Calculated properties

| crystal | symmetry | system | experimental value | theory | remark | result |
|---|---|---|---|---|---|---|
| C4Ta3Ti5 | No. 160 | V_C^{0} center (next to 2 Ta and 4 Ti), 24-site supercell, all Δμ = 0 relative to the elemental phases | - | SevenNet-0 (machine-learned potential) | - | ΔEf 2.21 eV |
| PtSSe3Ta | No. 156 | V_Se^{0} center (site 3 of 3), calculated in a cell of 24 atoms | - | AM05 | - | near-Fermi-level density of states (DOS, window half-width ≈ 0.4 eV) 0.414 states/eV per atom |
| Hf2Rh6C | Fm-3m | (111) surface, 13.7 Å film | - | HSE12 | doubtful: it includes the strain energy of another functional's geometry | surface energy γ 2.56 J m-2 |
| GaRhZn2(0001) surface | No. 194 | 11.9 Å thin film | - | hybrid DFT (HSE06) | - | near-Fermi-level density of states (DOS, window half-width ≈ 0.2 eV) 0.421 states/eV per atom |
| InLiO7P2 | No. 4 | Na_Li center, 1 out of 6 | - | MACE-MPA-0 (machine-learned potential) | - | substitutional energy 0.27 eV |
| I6In2Zr | No. 148 | freestanding sheet, N = 4 layers | - | r2SCAN+rVV10 | - | electron affinity χ 4.20 eV |
| 4H-SnS2 | P63mc | Mn substituting for Sn, 1 in 18 | undoped SnS2 (4-layer polytype, P63mc): band gap 2.22 eV (optical absorption) | r2SCAN+rVV10 | - | calculated width of the largest electronic gap close to EF 1.219 eV; calculated energy gap between occupied and unoccupied states 1.219 eV |
| BiCu2Sc2(101) surface | No. 127 | 5.0 Å thin film | - | r2SCAN+SOC | doubtful: it includes the strain energy of another functional's geometry | surface energy γ 1.30 J m-2 |
| Ag4CuIn | P3m1 | (11-20) surface, 7.3 Å film | - | hybrid DFT (HSE06) | - | vacuum work function 4.09 eV |
| TaSn2 | P3112 | - | - | vdW-DF3-opt2 | - | near-Fermi-level density of states (DOS, window half-width ≈ 0.4 eV) 0.430 states/eV per atom |
| GeHfNb2 | No. 63 | - | - | DFT (r2SCAN) | - | a-axis length 3.642 Å; b-axis length 19.79 Å; lattice constant c 4.049 Å; mass density 9.943 g/cm³; avg. NN distance rNN 2.745 Å; smallest interatomic separation 2.726 Å |
| AlAsS4 | No. 82 | - | - | r2SCAN+D3(BJ)-ATM | - | conduction-band effective mass 0.68 m_e |
| KH3Cu2S2O10 | C2/m | - | - | DFT (PBEsol) | - | maximum atom-resolved spin moment 0.649 μB |
| AgIn2Ni2 | No. 156 | - | - | DFT (LDA) | doubtful: it includes the strain energy of another functional's geometry | ΔHf -0.06 eV per atom |
| Hf5SnSb2 | I4/mcm | - | - | SevenNet-l3i5 (machine-learned potential) | - | bulk modulus 121 GPa |
| PdSi2Zr2(100) surface | No. 71 | 3.8 Å thin film | - | SG4 | doubtful: it includes the strain energy of another functional's geometry | surface energy γ 2.36 J m-2 |